Simulation summary

Ti₄Bi₂NaCsO₁₂ (Amm2, No. 38)
functional: GGA-PBEsol
volume: 13.6 Å³/atom

CaFr₄P₂ (R3̄m, No. 166)
functional: r²SCAN
volume: 53.5 Å³/atom

GeGa₄Se₇ (P3̄m1, No. 164)
functional: r2SCAN+rVV10
volume: 21.8 Å³/atom

Cr2Ru (Fd-3m)
functional: SCAN
volume: 11.9 Å³/atom

CoSc₆Se₂ (P6̄2m, No. 189)
functional: r²SCAN
volume: 19.5 Å³/atom

BiYO₄ (I4₁/amd, No. 141), biaxially strained by -1.6% in the (001) plane
functional: PET-OMat-S (machine-learned potential)
volume: 15.8 Å³/atom

tetragonal germanium disulfide (I4̄2d, No. 122)
functional: WC
volume: 23.2 Å³/atom
expt.: volume 22.88 Å³/atom (diffraction)

Ti3MoRu3Co (P4mm)
functional: MACE-MPA-0 (machine-learned potential)
volume: 14.3 Å³/atom

HgPb₃SSe₃ (Pm, No. 6)
functional: GGA-PBEsol
volume: 32.2 Å³/atom

Cu₃Ta (P6₃/mmc, No. 194)
functional: SG4
volume: 13.1 Å³/atom

VTiGe (P6̄2m, No. 189)
functional: GGA-PBEsol
volume: 14.7 Å³/atom

GaCuMg₂Se₄ (I4̄, No. 82)
functional: HSE
volume: 24.2 Å³/atom

Ti₈Sr₅Ba₃O₂₄ (P4/mmm, No. 123)
functional: GGA-PBEsol
volume: 12.1 Å³/atom

TiMoRu2 (P4/mmm), +0.8% biaxial strain in the (100) plane
functional: PET-MAD-S 1.6 (machine-learned potential)
volume: 14.7 Å³/atom

TiGeO₄ (I4̄, No. 82), biaxially strained by -0.75% in the (001) plane
functional: MACE-MPA-0+D3(BJ) (machine-learned potential)
volume: 19.3 Å³/atom

K2NiF4-type Ca2GeO4 (I4/mmm), +0.5% uniaxial strain along [110]
functional: TPSS
volume: 12.0 Å³/atom
expt.: unstrained Ca2GeO4 (Pnma): volume 14.46 Å³/atom (295 K, diffraction)

Zn3CdSn4As6Sb2 (P1)
functional: SevenNet-0 (machine-learned potential)
volume: 28.5 Å³/atom

Hf5C4O (R-3m)
functional: r²SCAN
volume: 12.4 Å³/atom

Ti₃Si₅C₈ (P3m1, No. 156), biaxially strained by +1% in the (112̄0) plane
functional: MACE-MPA-0 (machine-learned potential)
volume: 11.6 Å³/atom

Ni₂CoFe (I4/mmm, No. 139)
functional: PET-OMat-S (machine-learned potential)
volume: 11.0 Å³/atom

B20 manganese monosilicide, under an applied pressure of 15 GPa
functional: GGA-PBEsol
volume: 10.5 Å³/atom
expt.: MnSi (P213) at ambient pressure: volume 11.82 Å³/atom (diffraction)

Ni₅Fe₄ (I4/m, No. 87)
functional: EAM (force field)
remark: doubtful
volume: 11.5 Å³/atom

MgZnSn2As4 (Aem2)
functional: r²SCAN
volume: 26.5 Å³/atom

MgCu5S5Se (P3m1), +1.5% biaxial strain in the (0001) plane
functional: r²SCAN
volume: 18.8 Å³/atom

Ga₄HgAs₄Se (R3m, No. 160), uniaxial [11̄00] strain of +2.4%
functional: PET-MAD-S 1.6+D3(BJ) (machine-learned potential)
volume: 23.9 Å³/atom

MgCaP₂Te₃Se₃ (P1, No. 1)
functional: r2SCAN+D3(BJ)
volume: 28.5 Å³/atom

C2HgN2 (I-42d)
functional: HSE06+D3
volume: 20.9 Å³/atom
expt.: volume 20.90 Å³/atom (diffraction)

Ni₅Pd₂Fe (I4/mmm, No. 139), under an applied pressure of 6 GPa
functional: PET-OMat-S (machine-learned potential)
volume: 11.7 Å³/atom

C₆H₇N₃OS (P2₁/c, No. 14), under an applied pressure of 4 GPa
functional: r2SCAN+D3(BJ)-ATM
volume: 8.6 Å³/atom
expt.: C6H7N3OS (P21/c) at ambient pressure: volume 10.88 Å³/atom (293 K, diffraction)

Ga₄NP₂As (P3m1, No. 156)
functional: WC
volume: 18.8 Å³/atom

W₃Ta₂N₅ (Amm2, No. 38), under an applied pressure of 10 GPa
functional: PET-OMat-S (machine-learned potential)
volume: 10.3 Å³/atom

Zr4IrPdP2 (Pm)
functional: PET-OMat-S (machine-learned potential)
volume: 18.3 Å³/atom